{"compound": "Hf1 O6 Pb2 Zr1", "space_group": "P4mm", "method": "DFT (PBEsol)", "remark": "without LO-TO splitting", "highest optical phonon frequency at Γ [cm-1]": 744}
{"compound": "Ca1 O2 Zn1", "space_group": "P3m1", "method": "GW (G0W0@PBE)", "theoretical direct band gap [eV]": 3.106}
{"compound": "Hf1 O4 Sn1", "space_group": "Cmmm", "system": "at a pressure of 8 GPa", "method": "SevenNet-l3i5 (machine-learned potential)", "volume per atom [Å^3/atom]": 12.2}
{"compound": "HfC", "space_group": "Fm-3m", "system": "on the lattice of TiC", "method": "DFT (PBE)", "remark": "without LO-TO splitting", "highest optical phonon frequency at Γ [cm-1]": 625}
{"compound": "hcp Hf", "method": "revPBE+SOC", "electronic DOS in a window of about ±0.2 eV centered on the Fermi energy [states/eV per atom]": 0.790}
{"compound": "Ba1 Mn1 Sb2", "space_group": "I4/mmm", "system": "ε_[001] = -0.75%, uniaxial", "experimental value": "Ba1 Mn1 Sb2 (I4/mmm): ordered moment 3.95 μB (for Mn, at 4 K, by neutron diffraction, on a single crystal)", "method": "optB86b-vdW", "maximum local spin moment [μB]": 3.561}
{"compound": "Cd3F2Br2Cl2", "space_group": "Fmmm", "system": "-0.5% uniaxial strain along [001]", "method": "DFT-LDA", "electron effective mass m* [m0]": 0.28}
{"compound": "Ba1 Bi1 Cl1 O2", "space_group": "Cmcm", "system": "(001) plane strained biaxially by +2%", "method": "PET-OMat-S (machine-learned potential)", "remark": "without LO-TO splitting", "highest optical phonon frequency at Γ [cm-1]": 541}
{"compound": "Al2 As1 Sb1", "space_group": "P4̄m2", "method": "PBE+D3", "second-order elastic constant C13 [GPa]": 43.26, "second-order elastic constant C33 [GPa]": 91.83, "second-order elastic constant C44 [GPa]": 44.74}
{"compound": "As2 Ga6 P1 Sb3", "space_group": "P3m1", "system": "lattice parameters set to In₆PAs₂Sb₃ values", "method": "DFT (PBEsol)", "remark": "without LO-TO splitting", "highest optical phonon frequency at Γ [cm-1]": 276}
{"compound": "C2 Si1", "space_group": "P3m1", "system": "(0001) plane strained biaxially by -1.2%", "method": "DFT (PBE)", "theoretical direct band gap [eV]": 3.036}
{"compound": "cubic BaZrO3", "space_group": "Pm-3m", "system": "+1% biaxial strain in the (111) plane", "experimental value": "unstrained BaZrO3 (perovskite, Pm-3m): band gap 5.0 eV (powder, optical spectroscopy)", "method": "HSE06@PBE", "theoretical band gap [eV]": 4.84}
{"compound": "O1 Zn1", "method": "r2SCAN meta-GGA", "remark": "doubtful: it includes the strain energy of another functional's geometry", "energy relative to zinc blende [meV per atom]": -9.66}
{"compound": "perovskite BaSnO₃", "system": "(111) plane strained biaxially by +1%", "experimental value": "unstrained BaSnO3 (Pm-3m): volume 13.87 Å³/atom (diffraction)", "method": "rigid-ion Morse (force field)", "volume per atom [Å^3/atom]": 14.2}
{"compound": "Ba2Mn2Sb3Bi", "space_group": "I4mm", "system": "+1.5% biaxial strain in the (001) plane", "method": "DFT (PBE)", "magnetic moment per atom [μB per atom]": 0.00}
{"compound": "Bi1 Ge2 Sb1 Te5", "space_group": "R3m", "method": "rev-vdW-DF2", "cell length a [Å]": 4.260, "cell length c [Å]": 53.64, "ρ [g cm⁻³]": 6.582, "average distance from each atom to its closest neighbor [Å]": 2.973, "minimum distance from Ge to its nearest neighbors [Å]": 2.839, "distance from germanium to the furthest atom in its first coordination sphere [Å]": 2.848}
{"compound": "O8 Ti3 W1", "space_group": "P2/m", "system": "sheared by +2.25% between the [010] and [001] axes", "method": "DFT (PBEsol)", "remark": "doubtful", "electronic DOS in a window of about ±0.4 eV centered on the Fermi energy [states/eV per atom]": 0.401}
{"compound": "In3 N1 Sb2", "space_group": "P3m1", "method": "DFT (PBEsol)", "ρ [g cm⁻³]": 6.050, "average distance from each atom to its closest neighbor [Å]": 2.495, "cell length a [Å]": 4.205, "cell length c [Å]": 10.79, "mean N-site bond distance (CN = 4) [Å]": 2.385}
{"compound": "AgAsO2", "space_group": "P4mm", "system": "on the lattice of AgSbO2", "method": "PBE+D3(BJ)", "average distance from each atom to its closest neighbor [Å]": 2.127, "mean As-site bond distance (CN = 4) [Å]": 2.028}
{"compound": "Ba3 Hf1 O7 Ti1", "space_group": "I4mm", "system": "lattice parameters set to Sr₃HfTiO₇ values", "method": "PBE0", "theoretical band gap [eV]": 4.10}
{"compound": "BiSbTe3", "space_group": "P21/m", "method": "HSE06 hybrid DFT", "theoretical band gap [eV]": 0.37}
{"compound": "Sn3Ge3N8", "space_group": "R3", "method": "DFT (PBE)", "volume per atom [Å^3/atom]": 13.5}
{"compound": "Bi2 Cl1 Hf1 I1 Zr1", "system": "two-dimensional crystal", "method": "rev-vdW-DF2", "electronic DOS in a window of about ±0.2 eV centered on the Fermi energy [states/eV per atom]": 0.522}
{"compound": "B6 Pt1 Rh5", "space_group": "R32", "method": "DFT (PBEsol)", "ΔE_f [eV per atom]": -0.36}
{"compound": "Cu1 K1 N2 Ti1", "space_group": "P4̄m2", "method": "PET-OMAD-S (machine-learned potential)", "remark": "without LO-TO splitting", "highest optical phonon frequency at Γ [cm-1]": 542}
{"compound": "Ga1 Li1 P2 Sr1", "space_group": "I4̄m2", "method": "DFT (PBEsol)", "remark": "doubtful", "hole conductivity effective mass (directional harmonic mean) [m0]": 0.291}
{"compound": "CaCdCl4", "system": "sheet, +3% uniaxial strain in its plane, at right angles to a shortest lattice vector", "method": "DFT (PBEsol)", "theoretical band gap [eV]": 3.90}
{"compound": "Ga3Al3P2As4", "space_group": "P3m1", "method": "optB88-vdW", "theoretical direct band gap [eV]": 1.098}
{"compound": "S1 Se7 Ti2 W2", "space_group": "Pm", "method": "GFN1-xTB (tight binding)", "K_0 [GPa]": 52}
{"compound": "CoAuAl6", "space_group": "P-6m2", "method": "PET-OMat-S (machine-learned potential)", "volume per atom [Å^3/atom]": 16.0}
{"compound": "Al1 In1 Te3", "space_group": "P6₃/mmc", "system": "at a pressure of 2 GPa", "method": "DFT (PBE)", "volume per atom [Å^3/atom]": 30.9}
{"compound": "Ge1 Si1", "space_group": "Cm", "system": "sheared by +3% between the [010] and [001] axes", "method": "DFT (PBEsol)", "hole conductivity effective mass (directional harmonic mean) [m0]": 0.128}